Simulation summary

compound  space group  system  method  remark  result  lab value
CsCl-type cesium iodide(110) slab  Pm-3m  9.6 Å slab  rSCAN  -  ionization energy 5.16 eV  CsI (Pm-3m): ionisation energy 6.4 eV (photoemission threshold)
yttrium orthoaluminate (YAlO<sub>3</sub>)  R32  -  DFT-PBE  -  arithmetic mean of the Voigt and Reuss shear moduli 73.78 GPa; E<sub>VRH</sub> 193.6 GPa; elastic stiffness coefficient c<sub>11</sub> 303.5 GPa; elastic stiffness coefficient c<sub>12</sub> 144.9 GPa; elastic stiffness coefficient c<sub>13</sub> 111.9 GPa; elastic stiffness coefficient c<sub>33</sub> 225.1 GPa  -
ZrSnO<sub>4</sub>  P-3m1  P-on-O substitution (P<sub>O</sub>) (next to 3 Sn), 1-in-16 replacement  r²SCAN+rVV10  doubtful: it includes the strain energy of another functional's geometry  substitution energy 5.16 eV  -
CdCoTe<sub>2</sub>  R3m  -  DFT-PBE  not the ground state  calculated band gap 0.00 eV  -
MgZnO2  P3m1  neutral Zn vacancy (site 1 of 2), 32-atom cell  DFT-PBE  -  net μ<sub>spin</sub> per cell 1.969 Bohr magnetons; highest spin moment of any atom 0.352 Bohr magnetons  -
VScSe2Te2  #187  Sb dopant on a Se site (Sb_Se), site fraction 1/8  DFT (LDA)  -  density of states within about 0.4 eV of the Fermi energy 0.742 states/eV per atom; net μ<sub>spin</sub> per cell 0.000 Bohr magnetons; highest spin moment of any atom 0.000 Bohr magnetons  -
PbSi<sub>5</sub>C<sub>6</sub>(10-10) slab  P31m  4.8 Å slab  HSE06@PBE  -  ionization energy 5.87 eV  -
cubic Ag2O  Pn-3m  (111) surface, 5.6 Å film  DFT-HSE06  -  calculated band gap 1.58 eV  bulk Ag2O (Pn-3m): band gap 1.2 eV
PbCdSSe(11-20) slab  R3m  8.5 Å slab  PBE0@PBE  -  calculated band gap 3.18 eV  -
face-centered cubic lithium metal(110) slab  -  9.2 Å slab  MACE-MPA-0 (machine-learned potential)  -  surface energy γ 0.48 J/m^2  -
AgCuIn<sub>4</sub>  I422  -  DFT-PBE  -  density of states within about 0.2 eV of the Fermi energy 0.417 states/eV per atom  -
InGa<sub>2</sub>Al<sub>3</sub>Sb<sub>6</sub>(10-10) slab  P31m  13.3 Å slab  DFT-PBE  -  calculated minimum direct band gap 0.960 eV  -
WMoSe<sub>2</sub>Te<sub>2</sub>  P3m1  neutral Se antisite on the W site (Se<sub>W</sub>) (next to 6 Se), 48-atom simulation cell, with respect to the elemental phases  rVV10  -  ΔE<sub>f</sub> 3.56 eV  -
TiPt<sub>7</sub>Si<sub>8</sub>  Pm  neutral Ti antisite on the Pt site (Ti<sub>Pt</sub>) (site 3 of 7), periodic cell with 32 atoms  SCAN  -  density of states within about 0.4 eV of the Fermi energy 0.330 states/eV per atom  -
CoFe  -  (110) film, about 10 Å thick  DFT-PBEsol  -  lattice parameter a 2.797 angstrom; b-axis length 3.956 angstrom; ⟨d<sub>NN</sub>⟩ 2.386 angstrom; thickness t measured between outermost atomic centres 7.987 angstrom  -
Fe2Mn  P-3m1  (0001) surface, 6.0 Å film  MACE-MPA-0 (machine-learned potential)  not the ground state  surface energy γ 2.84 J/m^2  -
boron antimonide (BSb)  F-43m  (110) slab, 5.6 Å slab  r²SCAN+rVV10  -  work function φ 5.29 eV  -
BaSnS<sub>2</sub>  P2<sub>1</sub>/c  -  PBE+D3  -  volume 29.6 Å³ per atom  volume 28.57 Å³/atom (diffraction)
α-cristobalite SiO2  P41212  (001) surface, 5.3 Å film  PBE+D3(BJ)  doubtful: it includes the strain energy of another functional's geometry  surface energy γ 2.08 J/m^2  SiO2 (amorphous): mean surface energy 0.27 J/m² (surface enthalpy)
K<sub>2</sub>Au<sub>3</sub>(100) slab  Immm  7.3 Å slab  DFT-r2SCAN  -  surface energy γ 0.46 J/m^2  -
Cs2Rb  Fmmm  (010) surface, 15.1 Å film  DFT-PBEsol  doubtful  density of states within about 0.2 eV of the Fermi energy 1.189 states/eV per atom  -
InS  P63/mmc  sheet, 3 layers  DFT (LDA)  -  ionization energy 6.08 eV  -
ordered In<sub>0.5</sub>Ga<sub>0.5</sub>Te  P-6m2  neutral Ga monovacancy (V<sub>Ga</sub>), 32-atom simulation cell, with respect to the elemental phases  DFT (LDA)  doubtful: it includes the strain energy of another functional's geometry  ΔE<sub>f</sub> 1.96 eV  -
YSc4N5  I4/m  (001) surface, 4.6 Å film  PET-MAD-S 1.6 (machine-learned potential)  -  surface energy γ 1.20 J/m^2  -
ordered Hg<sub>0.5</sub>Zn<sub>0.5</sub>S  P3m1  neutral Hg monovacancy (V<sub>Hg</sub>), 36-atom simulation cell, with respect to the elemental phases  DFT-PBE  -  ΔE<sub>f</sub> 2.22 eV  -
MnBiSbTe4  -  Si substituting for Sb in a sheet, 1 in 4  DFT-PBEsol  -  net μ<sub>spin</sub> per cell 19 Bohr magnetons; highest spin moment of any atom 4.067 Bohr magnetons  -
TiCuAl<sub>2</sub>  Imm2  -  EAM (force field)  doubtful: it relaxed to a cell whose proportions differ from the given one's by over 8%  incompressibility 82 GPa  -
SnOS  P213  (001) surface, 11.5 Å film  revTPSS  doubtful: it includes the strain energy of another functional's geometry  surface energy γ 0.77 J/m^2  -
ScGaAlInO<sub>6</sub>  R3  Hg-on-Al substitution (Hg<sub>Al</sub>), 1-in-4 replacement  vdW-DF-C09  doubtful: a missing or small moment may come from starting with too little spin, or none  calculated maximum gap around the Fermi energy 2.459 eV  -
BaSrMnSnO<sub>6</sub>  P3m1  -  PBEsol+U  -  net spin moment 0.30 μB per atom  -
ordered Ge<sub>0.25</sub>Si<sub>0.75</sub>O<sub>2</sub>(010) slab  Immm  9.0 Å slab  HSE06@PBE  -  calculated band gap 5.01 eV  -
barium sulphide (BaS)  I4/mmm  Sb-on-S substitution (Sb<sub>S</sub>), 6.25% Sb doping, +1% biaxial strain in the (001) plane  DFT-PBEsol  -  lattice parameter a 4.544 angstrom; cell length c 6.376 angstrom; avg. dopant–NN distance (6 neighbors) 3.338 angstrom; volumetric strain based on volume per atom 0.746 %  -